Computed values

When rubidium magnesium phosphide (RbMg4P3) (P4/mmm) is calculated with DFT (r2SCAN) (remark: without LO-TO splitting), the highest optical phonon frequency at Γ is 368 cm^-1.
We ran optB88-vdW on indium gallium aluminum antimonide (InGa2AlSb4) (P-42m) (+2% biaxial strain in the (001) plane) (remark: without LO-TO splitting) and found that its highest optical phonon frequency at Γ is 280 cm^-1.
When CaRuO3 (Cmcm) is calculated with DFT (PBEsol) (remark: without LO-TO splitting), the highest optical phonon frequency at Γ is 660 cm^-1.
We ran DFT (PBEsol) on stishovite (silicon(IV) oxide) (remark: without LO-TO splitting) and found that its highest optical phonon frequency at Γ is 926 cm^-1. Measurements on it find a highest zone-centre phonon of 966.2 cm⁻¹ (Raman).
We ran DFT (PBEsol) on HgRh2NiC (P4/mmm) (remark: without LO-TO splitting) and found that its highest optical phonon frequency at Γ is 453 cm^-1.
When Cu3Au-type TiPt3 is calculated with PET-OMat-S (machine-learned potential) (remark: without LO-TO splitting), the highest optical phonon frequency at Γ is 168 cm^-1.
We ran r2SCAN+D3(BJ)-ATM on strontium hafnium oxide (Cmcm) (remark: without LO-TO splitting) and found that its highest optical phonon frequency at Γ is 748 cm^-1.
When zinc mercury oxide (Zn2HgO3) (R-3m) is calculated with DFT (PBEsol) (remark: without LO-TO splitting), the highest optical phonon frequency at Γ is 658 cm^-1.
When Ba2InO3Br (P4/nmm) (+2% biaxial strain in the (001) plane) is calculated with r2SCAN+D3(BJ) (remark: without LO-TO splitting), the highest optical phonon frequency at Γ is 594 cm^-1.
We ran PET-MAD-S 1.6 (machine-learned potential) on RuW2N3 (R32) (remark: without LO-TO splitting) and found that its highest optical phonon frequency at Γ is 616 cm^-1.
When Cu2GaBS4 (I-4) (+1.5% uniaxial strain along [100]) is calculated with DFT (PBEsol) (remark: without LO-TO splitting), the highest optical phonon frequency at Γ is 610 cm^-1.
When V3Mn (Cmmm) is calculated with HSE03 (remark: without LO-TO splitting), the highest optical phonon frequency at Γ is 294 cm^-1.